Calculated properties

Si3CGe2 (P3m1), neutral Ge-on-Si antisite (next to 4 Ge), 24-atom cell; DFT (LDA); mean outward relaxation of the nearest neighbours around the defect 0.034 Å; maximum host-atom displacement 0.042 Å
MgZn$_{3}$O$_{4}$ (010) surface (Cm), 4.9 Å film; DFT-PBE; mean nearest-neighbor separation 1.920 Å; film thickness (nucleus to nucleus) 3.323 Å; minimum interatomic distance 1.880 Å
Ag$_{2}$Bi$_{2}$SeS$_{3}$ (R$\bar{3}$m); DFT-PBEsol; density 7.654 g/cc; mean nearest-neighbor separation 2.755 Å; lattice parameter along the a axis 8.055 Å; cell length c 18.74 Å; mean Se–neighbor distance (6 nearest neighbors) 2.806 Å; mean S–neighbor distance (6 nearest neighbors) 2.801 Å
ZrSn$_{2}$S$_{6}$ (C2/m), freestanding sheet, 2 layers; r2SCAN+D3(BJ); calculated E$_{g}$ (direct) 1.675 eV
Na$_{5}$InSe$_{2}$S$_{2}$ (P2$_{1}$); MACE-MPA-0 (machine-learned potential); bulk modulus K 22 GPa
2H-AlP (11$\bar{2}$0) surface, 11.7 Å film; DFT-HSE06; calculated band gap E$_{g}$ 2.6 eV [experiment: bulk AlP (F-43m): band gap 2.45 eV (300 K, indirect absorption edge)]
Cs$_{2}$CdHgF$_{6}$ (Fm$\bar{3}$m); DFT-PBE; V/N 20 Å^3/atom
Al$_{4}$AsP$_{3}$O$_{16}$ (I$\bar{4}$); DFT (LDA); electron effective mass m* 0.85 m_0
BaPbZr$_{2}$O$_{6}$ (P4/mmm); DFT-PBE; calculated band gap E$_{g}$ 3.5 eV
Mg$_{3}$P$_{2}$ (P$\bar{3}$m1); HSE06@PBE; calculated largest spacing between adjacent energy levels near the Fermi level 1.917 eV; calculated E$_{gap}$ (HOMO-LUMO) 1.917 eV [experiment: Mg3P2 (Ia-3): band gap 1.6 eV (approximate value)]
TiSiC2 (P3m1), neutral C vacancy (next to 3 Si and 1 Ti), under -1.5% of biaxial strain in the (0001) plane (on the ordered crystal's own axes), 32-atom cell, from the pure elements; DFT (LDA) (remark: doubtful: it includes the strain energy of another functional's geometry); formation enthalpy 1.9 eV
ilmenite-type MgSnO3 (R-3); MACE-MPA-0 (machine-learned potential); elastic modulus C$_{44}$ 66.81 GPa
LiAlO$_{2}$ (P4$_{1}$2$_{1}$2); LAK; calculated band gap E$_{g}$ 5.5 eV
Ba2ZrHfO6 (P4/mmm), neutral Ba vacancy, 30-atom cell, from the pure elements; DFT-PBE (remark: doubtful: it includes the strain energy of another functional's geometry); formation enthalpy 8.6 eV
SnGeSb$_{4}$Te$_{8}$ (C2/m), freestanding sheet, 1 layer; vdW-DF-cx; calculated band gap E$_{g}$ 0.6 eV
In$_{3}$AlGa$_{2}$S$_{3}$Se$_{3}$ (Cm), freestanding sheet, 2 layers; PBE0@PBE (remark: doubtful); ionization potential (IP) 6.0 eV
HfCl$_{4}$ (P2/c); PBE+D3(BJ); formation energy -2.0 eV/atom [experiment: formation enthalpy -237 kcal/mol (298 K)]
CuPt-ordered In$_{2}$AsSb (R3m); DFT-r2SCAN (remark: doubtful: it includes the strain energy of another functional's geometry); formation energy -0.3 eV/atom
In$_{2}$Al$_{3}$As$_{5}$ (100) surface (Imm2), 8.3 Å film; DFT-PBEsol; mean nearest-neighbor separation 2.480 Å; film thickness (nucleus to nucleus) 6.934 Å; minimum interatomic distance 2.431 Å
Sc2AlGaN4 (Cm); DFT-r2SCAN; hole effective mass (harmonic mean over directions) 0.446 m_0
ScTaGa$_{2}$Si$_{2}$ (C2); DFT-PBE; lattice parameter along the a axis 5.084 Å; length of lattice vector b 8.661 Å; cell length c 5.147 Å; density 7.007 g/cc; mean nearest-neighbor separation 2.684 Å; mean Ga–neighbor distance (10 nearest neighbors) 2.829 Å
CoNiPd2 (P2/m); DFT-PBEsol; magnetic moment per atom 0.8 μB per atom
W$_{2}$Mo$_{2}$Se$_{7}$Te (Pm), freestanding sheet, 1 layer; MACE-MPA-0+D3(BJ) (machine-learned potential); cleavage energy 0.5 J/m2
AlB$_{5}$N$_{6}$ (Cm), Se on the N site (Se$_{N}$) (site 2 of 6), 1 in 18; r2SCAN+rVV10; cell spin magnetic moment 1 Bohr magnetons; largest atomic spin magnetic moment 0.162 Bohr magnetons